formula, symmetry, case, functional, result, experiment
hcp Mg, -, -, MACE-MPA-0 (machine-learned potential), volume 22.8 Å³/atom, volume = 23.79 Å³/atom (diffraction)
α-Ga4GeO8, C2/m, "neutral Ga vacancy (6-fold site), 26-atom cell, from the pure elements", SevenNet-l3i5 (machine-learned potential), defect formation energy 9.54 eV, -
bcc Fe, Im-3m, -, LDA, spin polarisation near the Fermi level 33.09 %; largest spin moment on one atom 2.067 μB, "ordered moment = 2.18 μB (for Fe, net of 3d and 4s parts, neutron diffraction)"
monoclinic Ga2Se3, -, "Ge on the Ga site (site 1 of 2), doped with 8.33% germanium", PBE0, theoretical gap between filled and empty levels 1.191 eV; net spin moment of the cell 1 μB; largest spin moment on one atom 0.159 μB, -
NaBiS2, Fdd2, -, PBE, theoretical band gap 0.85 eV, "NaBiS2 (alloy, Fm-3m): band gap = 1.4 eV (nanostructure, optical absorption)"
Hf1 O6 Pb2 Ti1, "Pmm2, #25", "Fe on the Ti site, substitution level 1/4", PBEsol, theoretical widest gap near the Fermi level 0.952 eV; theoretical gap between filled and empty levels 0.952 eV, -
Sn3Si, P-4m2, -, PBEsol, lattice constant a 4.418 Å; lattice constant c 6.300 Å; density 5.190 g/cm³; mean distance to the nearest neighbour 2.676 Å; mean distance from Sn to its 4 nearest neighbours 2.741 Å, -
C2 Ge1 Si2 Sn1, "I-4m2, #119", -, PBE, lattice constant a 3.519 Å; lattice constant c 15.33 Å, -
Al2 Co1 Ni1, "P2_1, #4", -, EAM (force field), lowest optical phonon at the zone centre (negative if imaginary) 127.4 cm⁻¹, -
Ga1 Sb1 Sn2 Te5, "P3m1, #156", -, rVV10, density of states within about 0.4 eV of the Fermi level 0.431 states/eV per atom, -
Bi3 Sb1 Te6, "Cm, #8", -, PBE+D3(BJ), theoretical gap between filled and empty levels 0.156 eV, -
clinopyroxene MgGeO3, -, "(001)-oriented surface, 5.1 Å thick layer", PBE, ionization energy 6.33 eV, -